Computed values

Ba3Ag3AuIn2 [Cm] by PET-OMat-S (machine-learned potential) -> volume 31.1 Å³/atom
trigonal C2H5NO2 [P31], pressure: 4 GPa by r2SCAN+rVV10 -> volume 6.8 Å³/atom; vs experimental value: C2H5NO2 (P31) at ambient pressure: volume = 7.78 Å³/atom (153 K, diffraction)
Pd2B [Pnnm], +2.25% biaxial strain in the (001) plane by r2SCAN -> volume 13.0 Å³/atom; vs experimental value: unstrained Pd2B (Pnnm): volume = 12.47 Å³/atom (diffraction)
rhombohedral Rb2KCu3Bi2 [R-3m] by PBEsol -> volume 30.4 Å³/atom
Li2ThBi2 [P-3m1] by r2SCAN+SOC -> volume 28.5 Å³/atom
C10H6N2O2 [P-1] by PET-OMAD-S+D3(BJ) (machine-learned potential) -> volume 10.5 Å³/atom; vs experimental value: volume = 11.17 Å³/atom (293 K, diffraction)
hexagonal Hf6RhIn2 [P-62m] by SevenNet-0 (machine-learned potential) -> volume 21.4 Å³/atom
triclinic CuFeBr2I2 [P1] by r2SCAN -> volume 33.7 Å³/atom
monoclinic BaAg2GeS3Se [P21], ε_biax = -3% in the (100) plane by HSE06 -> volume 24.5 Å³/atom
tetragonal MnFe4Pd2Ni [P4/mmm] by PET-OMat-S (machine-learned potential) -> volume 12.5 Å³/atom
hexagonal tantalum monocarbide [P-62m] by PBEsol -> volume 11.9 Å³/atom; vs experimental value: TaC (Fm-3m): volume = 11.04 Å³/atom (diffraction)
Au2InGa2 [P63/mmc], +3% uniaxial strain along [0001] by optB86b-vdW -> volume 20.6 Å³/atom
orthorhombic Mn3Ga [Pmm2] by PBEsol (remark: doubtful) -> volume 11.6 Å³/atom
tetragonal PtPd2Cu [P4/mmm] by PET-MAD-S 1.6 (machine-learned potential) -> volume 14.2 Å³/atom
alpha-oxygen by r2SCAN+D3(BJ) -> volume 17.8 Å³/atom
rhombohedral Y4SeS2 [R-3m] by vdW-DF3-opt1 -> volume 23.5 Å³/atom